Calculated properties

ordered Mg0.2Cd0.4Hg0.4S in Imm2, No. 44 / HSE / volume 25.1 Å³/atom
HfZrSn in P31m, Ti substituting for Hf, 1 in 9 / r²SCAN / length of lattice vector a 7.710 angstrom / lattice parameter c 3.913 angstrom / average distance from the dopant site to its 4 nearest neighbors 2.780 angstrom / relative change in mean atomic volume -0.794 %
orthorhombic magnesium germanium nitride, germanium-site iridium, 1 in 8 / PBEsol+SOC / M_tot per cell 0.990 μB / largest on-site spin moment 0.418 μB / max. abs. orbital moment on a single atom 0.187 μB
lanthanum yttrium oxide in P6/mmm, No. 191, (10-11) facet, 16.2 Å film / GGA-PBEsol / EA 1.93 eV
Sc4C3 in I-43d, No. 220, scandium-site yttrium, 1 in 32 / GGA-PBEsol / energy of substitution 0.78 eV
NaCl-type lithium iodide / HSE / volume 26.8 Å³/atom; vs experiment: volume = 27.00 Å³/atom (diffraction)
Cd4Al6O12S in I-43m, neutral Al-on-Cd antisite, 46-atom cell, from the pure elements / r2SCAN+rVV10 (remark: doubtful: it includes the strain energy of another functional's geometry) / formation energy E_f -1.55 eV
TiPtS3Se in P3m1, Sb substituting for S (site 3 of 3), 1 in 12 / r2SCAN+D3(BJ)-ATM / energy of substitution 2.31 eV
TlSe-type In0.5Ga0.5Se, (100) facet, 4.1 Å film / HISS (remark: doubtful: it includes the strain energy of another functional's geometry) / surface energy σ 0.27 J/m²
ScYLa2O6 in R3, No. 146 / GGA-PBEsol / longitudinal wave speed c_L in a polycrystal 5.839 km/s / v_t (polycrystal) 2.891 km/s / elastic Debye temperature θ_D 393.1 K
PdCo, (0001) thin film, about 8 Å thick ({111} on the underlying cubic axes), with Ru for the outermost Pd / DFT-LDA / electronic DOS in a window of about ±0.2 eV centered on the Fermi energy 1.880 states/eV per atom / spin polarization ratio near the Fermi energy -10.70 % / largest on-site spin moment 1.235 μB
Ga4Nb2Ti in I4/mmm, No. 139 / mBEEF / electronic DOS in a window of about ±0.2 eV centered on the Fermi energy 0.294 states/eV per atom
HfOsAs in P31m / GGA-PBEsol / length of lattice vector a 6.509 angstrom / lattice parameter c 3.930 angstrom
Ca2Na2C3O9 in Amm2, No. 38, oxygen-site chlorine (site 3 of 4), 2.78% Cl / HSE / calculated maximum bandgap in the neighbourhood of the Fermi energy 3.258 eV / calculated occupied-unoccupied gap 3.258 eV / M_tot per cell 1 μB / largest on-site spin moment 0.216 μB; vs experiment: undoped Ca2Na2C3O9 (Amm2): optical gap = 6.05 eV (powder, UV cutoff edge in diffuse reflectance)
ZrHfN in P3m1, No. 156, (11-20) facet, 14.5 Å film / HSE / work function 3.03 eV
Ta2NbV2C5 in I4/mmm, No. 139 / GGA-PBEsol / bulk modulus B_0 324 GPa